First-principles data

r2SCAN+rVV10 gives Pb(BF4)2 (space group P-3m1) a lowest optical phonon frequency at Γ of -8 1/cm and an ω_max(Γ) with LO–TO splitting of 1196 1/cm. r2SCAN+rVV10 predicts that HfZr2Se4S2 (space group C2/m) has a heat of formation of -1.64 eV per atom. r²SCAN predicts that V2CrH6 (space group Immm) has a net magnetization of 0.00 μB/atom. r²SCAN gives Cu2GeSe3 (space group P1) a volume of 21.7 Å^3/atom. Measurements on Cu2GeSe3 (Cc) find a volume of 21.48 Å³/atom (293 K, diffraction). HSE gives Na2LaAcO4 (space group P2_1/m) a calculated VBM–CBM gap of 4.29 eV. r2SCAN+rVV10 predicts that AgIn5Te8 (space group P-42m) has a heat of formation of -0.40 eV per atom. When it is measured, the formation enthalpy is -507.1 kJ/mol (powder, 298 K, solid-state EMF at 420-489 K). HSE gives CsTeClF6 (space group R3m) a calculated minimum vertical gap between the valence and conduction bands of 1.73 eV. HSE predicts that orthorhombic Ba2SiO4 (space group Pnma) has a net magnetization of 0.00 μB/atom. GGA-PBE gives BaHfIr5B2 (space group P4/mmm) a net magnetization of 0.00 μB/atom. r²SCAN gives HgCdSiTe4 (space group I-4) a calculated VBM–CBM gap of 0.98 eV. r2SCAN+U fit to orders, mean field gives spinel CoFe2O4 (transition: Curie) a mean-field Curie temperature from energy mapping of 373 K. r²SCAN gives TiNi3-type ThPd3 (space group P6_3/mmc) a volume of 18.5 Å^3/atom. GGA-PBE predicts that Ti2AsO (space group P63/mmc) has a density of 5.89 g/cc, a signed distance to the hull of all other phases (positive above) of 197 meV/atom, an energy of cohesion of 5.71 eV per atom and a Fermi-level density of states of 0.55 per eV per atom. HSE predicts that Bi2SiO5 (space group C2/c) has a calculated VBM–CBM gap of 3.76 eV. GGA-PBE predicts that V4Cr3Sn (space group Im-3m) has a volume of 13.6 Å^3/atom. GGA-PBE predicts that KMn2F7 (space group C2/c) has a calculated VBM–CBM gap of 0.13 eV. rev-vdW-DF2 gives InSbS3 (space group Pnma) a density of 4.64 g/cc. r²SCAN gives Zr2TlGe2Te2 (space group I4/mmm) a maximum local magnetic moment of 0.05 μ_B, a saturation magnetization of 0.02 T, a Fermi-level spin polarization magnitude of 3 % and a FM stabilisation energy against the most favourable competing order of 2 meV per magnetic atom. HSE gives BaHgSe2 (space group Amm2) a calculated minimum vertical gap between the valence and conduction bands of 2.07 eV. Measurements on BaHgSe2 (Pmc21) find a band gap of 1.56 eV (optical diffuse reflectance spectroscopy). GGA-PBE gives TmIrPtB (space group P3_212) a heat of formation of -0.89 eV per atom. r²SCAN predicts that Eu2Pd3AuGa4 (space group P-4m2) has a calculated VBM–CBM gap of 0.00 eV. r²SCAN gives ReNi9Ga2 (space group P4/mmm) a heat of formation of -0.17 eV per atom. r²SCAN gives Hf2MnCu (space group P4/mmm) a net magnetization of 0.48 μB/atom. r2SCAN+U gives Na2FeO3 (space group P1) a volume of 11.0 Å^3/atom.